DFT (r2SCAN) predicts that Na2Cd2OsO6 (C2/m) has a volume of 13.5 Å^3/atom. r2SCAN+U gives monoclinic Cs2PuBr4Cl2 (C2/m) a volume of 36.7 Å^3/atom. DFT (r2SCAN) gives Ca2Pd2In (C2/c) a volume of 22.9 Å^3/atom. DFT (r2SCAN) gives La6ScIn2 (C2/m) a volume of 33.0 Å^3/atom. DFT (r2SCAN) gives monoclinic Ca8Ir2Pd (Cm) a volume of 29.1 Å^3/atom. DFT (r2SCAN) predicts that orthorhombic ScPt4 (Imma) has a volume of 16.0 Å^3/atom. Experimentally, AgF (Fm-3m) has a volume of 14.89 Å³/atom (diffraction). DFT (r2SCAN) predicts that orthorhombic AgF (Pmmn) has a volume of 14.3 Å^3/atom. DFT (r2SCAN) predicts that cubic RuPdP (F-43m) has a volume of 14.3 Å^3/atom. Experiment gives AuTeBr8 (P-1) a volume of 33.77 Å³/atom (diffraction). r2SCAN+rVV10 predicts that triclinic AuTeBr8 (P-1) has a volume of 32.5 Å^3/atom. DFT (r2SCAN) predicts that tetragonal FrRbHgF4 (I4mm) has a volume of 21.9 Å^3/atom. DFT (r2SCAN) predicts that orthorhombic Cs2NbO4H (Cmc2_1) has a volume of 24.2 Å^3/atom. DFT (r2SCAN) predicts that ScHfAu (P4mm) has a volume of 20.6 Å^3/atom. DFT (r2SCAN) gives tetragonal Rb4RhO4 (I4/m) a volume of 20.9 Å^3/atom. DFT (r2SCAN) predicts that CaLa (P4/nmm) has a volume of 41.1 Å^3/atom. r2SCAN+rVV10 gives monoclinic Rb2InHCl6 (Cm) a volume of 26.7 Å^3/atom. DFT (r2SCAN) predicts that hexagonal LaNi2Al (P6_3/mmc) has a volume of 18.5 Å^3/atom. DFT (r2SCAN) gives monoclinic HfFe3Si2 (C2/m) a volume of 13.5 Å^3/atom. r2SCAN+rVV10 gives monoclinic PbSiSe3 (C2/m) a volume of 27.6 Å^3/atom. DFT (r2SCAN) gives rhombohedral Y4Ru2Rh (R-3m) a volume of 22.2 Å^3/atom. DFT (r2SCAN) predicts that tetragonal Sr2Ca4As3F2 (I4/mmm) has a volume of 23.8 Å^3/atom. DFT (r2SCAN) gives orthorhombic Ba2CaPt (Pnna) a volume of 45.3 Å^3/atom. r2SCAN+rVV10 gives cubic Cs2LiBiBr6 (Fm-3m) a volume of 33.9 Å^3/atom. DFT (r2SCAN) predicts that tetragonal Rh5Ga4Sn (P4/mmm) has a volume of 14.2 Å^3/atom. r2SCAN+rVV10 predicts that orthorhombic GaPoCl (Pnnm) has a volume of 29.8 Å^3/atom. DFT (r2SCAN) gives hexagonal Sc6SiBi2 (P-62m) a volume of 23.1 Å^3/atom. DFT (r2SCAN) predicts that tetragonal SrCaF4 (P4/mmm) has a volume of 14.8 Å^3/atom. DFT (r2SCAN) gives Mn3Fe13 (Amm2) a volume of 12.1 Å^3/atom. r2SCAN+rVV10 gives trigonal Nb3SeBr4Cl3 (P3m1) a volume of 24.6 Å^3/atom. DFT (r2SCAN) gives hexagonal CaAg6Ga4 (P-6m2) a volume of 18.7 Å^3/atom. DFT (r2SCAN) gives orthorhombic Rh5PtIn6 (Cmmm) a volume of 16.6 Å^3/atom. r2SCAN+U gives YNiO3 (P63cm) a volume of 12.2 Å^3/atom. r2SCAN+rVV10 gives monoclinic Na3YU2Se6 (C2/m) a volume of 26.1 Å^3/atom.